Q: What does LAK give for TaPt<sub>3</sub> (space group Pm-3m)?
A: The volume is 16.2 Å³/atom.
Experiment gives TaPt3 (Pmmn) a volume of 15.39 Å³/atom (diffraction).

Task: estimate the DFT-PBEsol result for BaSrCdAs<sub>2</sub> (space group Cmc2<sub>1</sub>) ((001) in-plane biaxial strain of -1%).
Answer: volume 29.1 Å³/atom

Q: What does HSE12s give for EuAgSF (space group P4/nmm)?
A: The volume is 19.0 Å³/atom.

Q: What does DFT (r2SCAN) give for RbZnScBr6 (space group P312)?
A: The volume is 34.7 Å³/atom.

Task: estimate the DFT-PBEsol result for Sc2HfIr3 (space group P2/m).
Answer: volume 16.5 Å³/atom

Task: estimate the vdW-DF3-opt2 result for Sn2HfS2Se4 (space group P3m1).
Answer: volume 24.8 Å³/atom

Q: What does DFT (r2SCAN) give for NbVCN (space group P-6m2)?
A: The volume is 10.2 Å³/atom.

Q: What does DFT (r2SCAN) give for InAl<sub>3</sub>As<sub>4</sub> (space group I-42m)?
A: The volume is 24.1 Å³/atom.

Q: What does HSE06+D3 give for SiH<sub>3</sub>I (space group Cmc2<sub>1</sub>) (pressure: 4 GPa)?
A: The volume is 15.4 Å³/atom.
In the lab, SiH3I (P21/c) at ambient pressure shows a volume of 19.59 Å³/atom (diffraction).

Task: estimate the DFT (r2SCAN) result for Sr<sub>2</sub>ScSbO<sub>6</sub> (space group C2/m).
Answer: volume 13.0 Å³/atom

Q: What does DFT (r2SCAN) give for In<sub>5</sub>P<sub>4</sub>Sb (space group Cm) (+1% strain applied along the [100] axis)?
A: The volume is 27.6 Å³/atom.

Task: estimate the hybrid DFT (HSE06) result for Y<sub>2</sub>CuLiC (space group P4/mmm).
Answer: volume 19.3 Å³/atom

Q: What does HSE06+D3 give for SrOBr (space group C2/m)?
A: The volume is 25.2 Å³/atom.

Task: estimate the DFT (r2SCAN) result for chalcopyrite AgAlTe<sub>2</sub>.
Answer: volume 30.7 Å³/atom
As measured, it has a volume of 29.31 Å³/atom (diffraction).

Task: estimate the r2SCAN+D4 result for CdPSeTe2 (space group C2/m).
Answer: volume 29.4 Å³/atom

Q: What does DFT (r2SCAN) give for CsK2Br3 (space group Immm) (at 2 GPa)?
A: The volume is 36.4 Å³/atom.

Q: What does PBEsol+D3 give for Mg2STe (space group R3m)?
A: The volume is 27.4 Å³/atom.

Task: estimate the r2SCAN+D3(BJ) result for Zr<sub>2</sub>Mo<sub>2</sub>CN (space group P2/m).
Answer: volume 14.1 Å³/atom

Task: estimate the PET-OMat-S+D3(BJ) (machine-learned potential) result for Li<sub>3</sub>BrCl<sub>2</sub> (space group Imm2).
Answer: volume 20.9 Å³/atom

Task: estimate the hybrid DFT (HSE06) result for CaYPt<sub>2</sub> (space group P4/mmm) (+0.75% strain applied along the [001] axis).
Answer: volume 21.5 Å³/atom

Q: What does r2SCAN-L give for ZrTi<sub>3</sub>N<sub>2</sub>S<sub>2</sub> (space group P3m1)?
A: The volume is 12.9 Å³/atom.

Q: What does r2SCAN+rVV10 give for Ga<sub>2</sub>PSb (space group R3m) ((0001) in-plane biaxial strain of +2.4%)?
A: The volume is 25.0 Å³/atom.

Task: estimate the r2SCAN+rVV10 result for TaNb2MoCo2 (space group Fmm2).
Answer: volume 14.8 Å³/atom

Task: estimate the hybrid DFT (HSE06) result for ScHfRuPt (space group F-43m).
Answer: volume 17.2 Å³/atom